Q: What does PBEsol give for a (101) film of V6Ga2C (about 9 Å thick (on the ordered crystal's own axes)) (remark: doubtful: the average over energy may be far from the value at the Fermi level itself, and can even change the other way)?
A: The average DOS within approximately ±0.2 eV of the Fermi level is 0.842 states/eV per atom.

Q: What does rMS-RPBEl give for CsNaPH (space group P3m1, No. 156)?
A: The calculated band gap is 1.76 eV.

Task: estimate the vdW-DF-C09 result for a neutral vacant zinc site (site 4 of 5) in CdZn₇Se₂Te₆ (space group Pmm2, No. 25) (32-atom cell, from the pure elements) (remark: doubtful: it includes the strain energy of another functional's geometry).
Answer: E_f 2.15 eV

Q: What does HISS give for the (11-20) surface of Ta₂Nb₂CN (space group P3m1, No. 156) (9.3 Å film) (remark: doubtful: it includes the strain energy of another functional's geometry)?
A: The surface energy is 3.45 J/m².

Task: estimate the LDA result for a neutral At interstitial in BaH2At (space group Cm) (32-atom cell) (remark: doubtful: the cell, or its vacuum, may be too small for this result).
Answer: net spin magnetic moment per cell 0.157 μ_B and largest local magnetic moment (spin contribution) 0.046 μ_B

Task: estimate the optB86b-vdW result for the (10-10) surface of Sr₂CaO₃ (space group P-3m1, No. 164) (9.2 Å film).
Answer: CBM depth below vacuum 2.49 eV

Task: estimate the PBEsol result for Hf₅In₂ (space group C2/m, No. 12) (remark: without LO-TO splitting).
Answer: highest optical phonon frequency at Γ 161 1/cm

Q: What does r2SCAN give for titanium substituting for molybdenum in Mo₃Se₄ (space group R-3, No. 148) (1 in 12)?
A: The substitution energy E_sub is -1.55 eV.

Q: What does HSE06 give for the (010) surface of CaSn₂Se₃ (space group C2/m, No. 12) (12.7 Å film)?
A: The CBM depth below vacuum is 4.17 eV.

Q: What does r2SCAN give for HfNiRu₅Zn (space group Amm2, No. 38)?
A: The average DOS within approximately ±0.4 eV of the Fermi level is 1.030 states/eV per atom, the modulus of rigidity (Hill average) is 69.84 GPa, the modulus of elasticity (Hill average) is 190.6 GPa, the E_mix (ref. HfNi₆Zn and HfRu₆Zn, both P-6m2) is 12.30 meV/atom, the Poisson's ratio ν_H in the Hill approximation is 0.364 and the polycrystalline P-wave velocity is 5.234 km s⁻¹.

Task: estimate the HSE06 result for the (11-20) surface of BaCu (space group R-3m) (8.7 Å film) (remark: doubtful: it includes the strain energy of another functional's geometry).
Answer: surface energy 0.48 J/m²

Task: estimate the AM05 result for Sb substituting for As (site 3 of 3) in Ga7P2As5 (space group I-4m2) (1 in 10) (remark: doubtful: it includes the strain energy of another functional's geometry).
Answer: substitution energy E_sub 0.66 eV

Q: What does PBEsol give for a neutral vacant silicon site (site 3 of 3) in Sn₂GeSi (space group Cm, No. 8) (24-atom cell, from the pure elements)?
A: The E_f is 1.45 eV.

Task: estimate the HSE06 result for MgZnSe₂ (space group Pmn2₁, No. 31).
Answer: calculated band gap 2.88 eV

Task: estimate the r2SCAN+D3(BJ) result for a neutral vacant carbon site in YC₃O₆H₃ (space group R3m, No. 160) (26-atom cell, from the pure elements).
Answer: E_f 4.78 eV

Task: estimate the HSE06 result for neutral hydrogen at an interstitial site in Ta₈Pt (space group I4/mmm, No. 139) (27-atom cell).
Answer: average DOS within approximately ±0.4 eV of the Fermi level 0.586 states/eV per atom

Q: What does BEEF-vdW give for a (100) film of strontium trisulfide (SrS₃) (about 13 Å thick, with Se for the outermost S)?
A: The CBM depth below vacuum is 4.26 eV.

Task: estimate the SevenNet-0 (machine-learned potential) result for Ti₅VPb₂O (space group Cm, No. 8).
Answer: θ_D from the mean sound velocity 260.6 K

Task: estimate the TM result for the (100) surface of BaHgAsF (space group P4/nmm, No. 129) (4.4 Å film).
Answer: E_vac − E_VBM 3.82 eV

Task: estimate the HSE06 result for La2CoNiN (space group P4/mmm).
Answer: average DOS within approximately ±0.4 eV of the Fermi level 0.428 states/eV per atom

Task: estimate the optPBE-vdW result for neutral oxygen at an interstitial site in Ta₄CoAl (space group P4/mcc, No. 124) (24-atom cell, from the pure elements) (remark: doubtful: it includes the strain energy of another functional's geometry).
Answer: E_f -2.58 eV

Task: estimate the r2SCAN result for germanium substituting for indium (6-fold site) in In₂BiSe₄ (space group Imma, No. 74) (1 in 8).
Answer: average DOS within approximately ±0.4 eV of the Fermi level 0.210 states/eV per atom

Task: estimate the MACE-MPA-0 (machine-learned potential) result for the (100) surface of Sc₄Ru₃Fe (space group I4/mmm, No. 139) (11.2 Å film).
Answer: surface energy 1.67 J/m²

Task: estimate the HSE06 result for the (100) surface of La4Cu2O (space group I4/mmm) (12.3 Å film).
Answer: E_vac − E_F 2.45 eV

Task: estimate the HSE06 result for In₃NPSb (space group Cm, No. 8).
Answer: average volume per atom 24.7 Å^3/atom

Q: What does LDA give for In2Al2P3As (space group R3m)?
A: The calculated widest DOS gap near the Fermi level E_F is 0.731 eV and the calculated energy of the lowest unoccupied state relative to the highest occupied state is 0.731 eV.

Task: estimate the r2SCAN result for TiMo₇ (space group P2/m, No. 10).
Answer: a-axis lattice constant 2.744 Å, b 8.883 Å and unit cell dimension c 5.210 Å

Q: What does optB88-vdW give for SrCa₂In₂Ge (space group Cmcm, No. 63)?
A: The average DOS within approximately ±0.4 eV of the Fermi level is 0.508 states/eV per atom.

Task: estimate the SG4 result for Mg₉Zr₃Zn₂Cu₂₂ (space group P31m, No. 157) (middle pair).
Answer: average DOS within approximately ±0.4 eV of the Fermi level 0.411 states/eV per atom

Task: estimate the r2SCAN result for platinum substituting for gallium in SC16 gallium arsenide (1 in 32).
Answer: a-axis lattice constant 6.956 Å, mean dopant-site bond length (CN = 4) 2.451 Å and ΔV_atom/V_atom -0.266 %

Task: estimate the LDA result for neutral antisite bismuth on the hafnium sublattice in Hf₂Pt₂InBi (space group I-42d, No. 122) (24-atom cell).
Answer: calculated widest DOS gap near the Fermi level E_F 0.641 eV and calculated energy of the lowest unoccupied state relative to the highest occupied state 0.000 eV

Task: estimate the HSE06 result for EuNiGe3 (space group I4mm).
Answer: net magnetization 1.39 Bohr magnetons per atom
Measurements on it find a saturation moment per atom of 1.4 μB (BaNiSn3-type tetragonal, single crystal, in a saturating field, 1.8 K, single-crystal magnetisation).